| crystal | symmetry | case | theory | remark | result | measured |
|---|---|---|---|---|---|---|
| HfVPtS$_6$ | Cm | - | HISS | - | largest local magnetic moment (spin contribution) 1.089 μ_B | - |
| NiCr2SnO6 | R3 | -0.75% biaxial strain in the (11-20) plane | DFT-r2SCAN | - | largest local magnetic moment (spin contribution) 2.900 μ_B; ΔE vs. the undeformed cell 1.421 meV per atom; average of the two in-plane principal stresses (tension taken as positive) -2.670 GPa | - |
| hexagonal Gd2O3 | P-3m1 | +3.6% shear strain between [11-20] and [1-100] | PBEsol+SOC | - | largest local magnetic moment (spin contribution) 6.736 μ_B; maximum absolute site-resolved orbital moment m$_{orb}$ 0.016 μ_B | - |
| PbRhF$_6$ | R$\bar{3}$m | same cell size and shape as BaRhF$_6$ | DFT-HSE06 | - | largest local magnetic moment (spin contribution) 0.755 μ_B | - |
| 2H-cuprous chromite | - | - | TM | - | largest local magnetic moment (spin contribution) 2.817 μ_B | CuCrO2 (R-3m): ordered moment = 2.8 μB (for Cr, give or take 0.2, the largest moment of an elliptical helix, at 5 K, by neutron diffraction, on a single crystal) |
| RaMnSeO$_6$ | P312 | at a pressure of 6 GPa | MS0 | - | largest local magnetic moment (spin contribution) 2.658 μ_B | - |
| EuAgTeF | P4/nmm | [110] axis strained uniaxially by +3% | DFT-PBEsol | - | largest local magnetic moment (spin contribution) 6.644 μ_B; ΔE vs. the undeformed cell 3.038 meV per atom; longitudinal stress in uniaxial tension (+) or compression (−) 1.558 GPa | - |
| ilmenite nickel(II) titanate | R$\bar{3}$ | - | LDA+U | not the ground state | largest local magnetic moment (spin contribution) 1.710 μ_B | ordered moment = 2.2 μB (trigonal, for Ni, 4.2 K) |
| SrCuBr$_4$ | I4/mcm | - | TASK | - | largest local magnetic moment (spin contribution) 0.497 μ_B | - |
| Mn$_3$IrRhSe$_8$ | Cm | - | HSE12s | not the ground state | largest local magnetic moment (spin contribution) 4.570 μ_B | - |
| SrMnSn$_2$O$_7$ | Ama2 | - | PBE+U | - | largest local magnetic moment (spin contribution) 3.230 μ_B | - |
| LuVNO | P4/mmm | under biaxial strain of +3% in the (001) plane | DFT-r2SCAN | - | largest local magnetic moment (spin contribution) 2.426 μ_B; ΔE vs. the undeformed cell 26.22 meV per atom; average of the two in-plane principal stresses (tension taken as positive) 11.57 GPa | - |
| RuGaCl$_6$ | R$\bar{3}$ | under biaxial strain of -1.5% in the (0001) plane | DFT-HSE06 | - | largest local magnetic moment (spin contribution) 0.800 μ_B; ΔE vs. the undeformed cell 1.983 meV per atom; average of the two in-plane principal stresses (tension taken as positive) -1.056 GPa | - |
| W$_2$MoVTe$_8$ | P3m1 | under biaxial strain of +1.5% in the (0001) plane | r2SCAN+rVV10 | - | largest local magnetic moment (spin contribution) 1.263 μ_B; ΔE vs. the undeformed cell 5.121 meV per atom; average of the two in-plane principal stresses (tension taken as positive) 2.081 GPa | - |
| vanadium ditelluride | P$\bar{6}$m2 | - | DFT-HSE06 | - | largest local magnetic moment (spin contribution) 1.486 μ_B | - |
| manganese disulfide | P6$_3$mc | under biaxial strain of -2.4% in the (0001) plane | r2SCAN+rVV10 | - | largest local magnetic moment (spin contribution) 3.078 μ_B; average of the two in-plane principal stresses (tension taken as positive) -4.147 GPa | unstrained MnS2 (Pa-3): ordered moment = 5 μB (for Mn, 4.2 K) |
| Cr4AgHgSe8 | F-43m | spins parallel | WC | - | largest local magnetic moment (spin contribution) 3.111 μ_B | - |
| LaCrCl2F4 | I4/mmm | +1% biaxial strain in the (001) plane | DFT-HSE06 | - | largest local magnetic moment (spin contribution) 2.588 μ_B | - |
| RbErS2 | R-3m | +2% uniaxial strain along [1-100] | DFT-HSE06 | - | largest local magnetic moment (spin contribution) 2.963 μ_B | - |
| vanadium monoselenide | Cmcm | [010] axis strained uniaxially by +3% | DFT (LDA) | - | largest local magnetic moment (spin contribution) 2.547 μ_B | - |
| NaCrSe2 | P-3m1 | at 3 GPa | r2SCAN+SOC | - | largest local magnetic moment (spin contribution) 3.098 μ_B; maximum absolute site-resolved orbital moment m$_{orb}$ 0.005 μ_B | NaCrSe2 (R-3m) at ambient pressure: ordered moment = 2.3 μB (for Cr, neutron diffraction) |
| K2FeO4 | Cmcm | - | mBJ | - | largest local magnetic moment (spin contribution) 0.936 μ_B | - |
| Hf$_4$CoSe$_8$ | C2/m | - | HISS | - | largest local magnetic moment (spin contribution) 1.960 μ_B | - |
| BiGa$_2$FeO$_6$ | R3 | same cell size and shape as BiIn$_2$FeO$_6$ | r2SCAN+rVV10 | - | largest local magnetic moment (spin contribution) 3.960 μ_B | - |